Computed values

ordered W0.75Mo0.25Ta2 in #71 (at 16 GPa) was studied in DFT-PBEsol, where its lowest optical phonon frequency at Γ (imaginary shown as negative) equals 112.8 cm^-1.

Within DFT-HSE06, MgCsSbBr6 in #149 (at 6 GPa) is found to have a calculated lowest direct bandgap of 3.208 eV.

Within DFT-HSE06, Mn in #166 (ε_biax = +1% in the (0001) plane) (remark: doubtful: the cell may not be fully relaxed) is found to have a V/N of 10.3 Å³/atom. Experimentally, unstrained Mn (I-43m) has a volume of 12.20 Å³/atom (diffraction).

Within DFT-PBEsol, MnFe3 intermetallic in #221 (remark: doubtful; without LO-TO splitting) is found to have a highest Γ-point phonon frequency of 206 cm^-1.

Within vdW-DF-cx, ilmenite TiMgO3 is found to have a V/N of 10.4 Å³/atom. Experiment gives TiMgO3 (R-3) a volume of 10.25 Å³/atom (diffraction).

Within HSEsol, PbBa2SiSe6 in #5 (remark: doubtful: the cell and its end members may not have kept one structure) is found to have an E_mix (ref. BaSiSe3 and BaPbSe3, both C2/m) of 41.70 meV/atom.

ordered Cs0.5K0.5InO in #8 was studied in DFT-r2SCAN, where its effective mass of electrons equals 0.51 m0.

Within DFT-PBEsol, MoNb4C2N3 in #187 is found to have an enthalpy of formation of -0.91 eV atom⁻¹.